monoclinic Bi3In4SbS12 (Pm) by r2SCAN -> density 5.388 g/cm³, mean distance to the nearest neighbour 2.590 Å, lattice constant a 9.416 Å, lattice constant b 3.910 Å, lattice constant c 13.34 Å, β of the conventional cell 90.48 °
tetragonal In2Cu2PtPdZr2 (P-4m2) by PBEsol -> volume 16.8 Å³/atom
rhombohedral Al3NiPt2 (R3m), -0.5% biaxial strain in the (11-20) plane by HSE06 -> volume 16.4 Å³/atom
tetragonal Zn4Cu6VTa (I4/mmm), at 15 GPa by SOGGA -> density of states within about 0.4 eV of the Fermi level 0.452 states/eV per atom
rhombohedral ordered Cd0.2Zn0.8Se0.6Te0.4 (R3m) by HISS -> mean electron mass 0.14 m_e
tetragonal AlGaNiZn (P4mm) by PBEsol -> resistivity times mean free path, ρλ (along c) 15.27 10⁻¹⁶ Ω m²
orthorhombic MnPb2O3 (Immm) by HSE06 (remark: not the ground state) -> volume 15.7 Å³/atom
trigonal ordered ZnS0.25Se0.75 (P3m1), -1.5% biaxial strain in the (0001) plane, other dimensions held by HSE06 -> theoretical smallest direct gap 2.523 eV, energy relative to the unstrained cell 5.005 meV/atom, mean in-plane stress, positive in tension -2.470 GPa
LaHf2Ga2 (I4/mmm) by HSE06 -> bulk modulus 84 GPa
C54 TiGe2, -0.5% biaxial strain in the (001) plane by HSE06 -> lowest optical phonon at the zone centre (negative if imaginary) 98.30 cm⁻¹
Sb2O3 (P21/c), -1.2% biaxial strain in the (010) plane by LDA -> volume 15.1 Å³/atom; vs lab value: unstrained Sb2O3 (Fd-3m): volume = 17.17 Å³/atom (diffraction)
trigonal RhKSe2 (P-3m1) by r2SCAN -> volume 23.1 Å³/atom
NaCl-type LaO, +3% biaxial strain in the (001) plane by TM -> theoretical band gap 0.00 eV; vs lab value: unstrained LaO (NaCl type, Fm-3m): band gap = 0 eV (metallic, no gap)
cubic IrV2Ti (F-43m) by SevenNet-0 (machine-learned potential) -> lowest optical phonon at the zone centre (negative if imaginary) 91.37 cm⁻¹
GaAlNP (Cc) by DD-RSH-CAM -> theoretical band gap 2.56 eV
MgGdCu2 (Fm-3m) by HSE06 -> energy of formation -0.17 eV/atom
orthorhombic Ti4CN3 (Cmmm) by LDA (remark: doubtful: it includes the strain energy of another functional's geometry) -> energy of formation -1.91 eV/atom
rhombohedral OsThH6 (R-3m), at 2 GPa by HSE06 -> theoretical band gap 3.20 eV
rhombohedral Hg4SnSe2Te3 (R3m) by PBEsol -> density 9.357 g/cm³, mean distance to the nearest neighbour 2.917 Å, lattice constant a 4.184 Å, lattice constant c 51.33 Å, mean distance from the Hg site to its 6 nearest neighbours 2.946 Å
tetragonal Al5CoZr (P4/mmm) by r2SCAN+rVV10 -> density of states within about 0.2 eV of the Fermi level 0.299 states/eV per atom
In2PbCl2Br2 (C2/m) by rVV10 -> theoretical smallest direct gap 1.817 eV
monoclinic SnIn2Cl2Br2 (C2/m) by SCAN+rVV10 -> volume 31.8 Å³/atom
tetragonal IrSc2Mg (P4/mmm), on the lattice of MgSc2Ni by PBEsol (remark: doubtful) -> mean Fermi velocity 2.467 10⁵ m/s
trigonal Al2GaPSb2 (P3m1), +1.2% biaxial strain in the (0001) plane by r2SCAN -> energy relative to the unstrained cell 2.958 meV/atom, mean in-plane stress, positive in tension 1.491 GPa
hexagonal WP (P63/mmc), started as NiAs type by HSE06 (remark: doubtful: it includes the strain energy of another functional's geometry) -> energy relative to the Pnma structure 55.28 meV/atom
SnGeIn2S5 (R3m) by rVV10 -> elastic constant C33 41.65 GPa, elastic constant C44 14.07 GPa, Poisson's ratio (Hill average) 0.314
tetragonal RuSc2Mg3 (P4/mmm) by r2SCAN -> lowest optical phonon at the zone centre (negative if imaginary) 99.39 cm⁻¹
monoclinic Sn3Zn2O8 (C2/m) by r2SCAN+D3(BJ) -> volume 12.2 Å³/atom
NaLi3Se2 (P-4m2) by PBEsol -> density 2.821 g/cm³, mean distance to the nearest neighbour 2.660 Å, lattice constant a 4.378 Å, lattice constant c 6.197 Å, mean distance from the Se site to its 8 nearest neighbours 2.683 Å
cubic FeBaO3 by v2-sregTM -> net moment 0.73 μB/atom; vs lab value: saturation moment per atom = 0.7 μB (cubic perovskite, powder, in a saturating field, magnetisation)
scheelite WSrO4 (I41/a) by r2SCAN (remark: without LO-TO splitting) -> top optical phonon 933 cm-1; vs lab value: highest zone-centre phonon = 921 cm⁻¹ (room-temperature Raman scattering)
orthorhombic ordered SrAgP0.5Sb0.5 (Amm2) by PBEsol -> volume 25.1 Å³/atom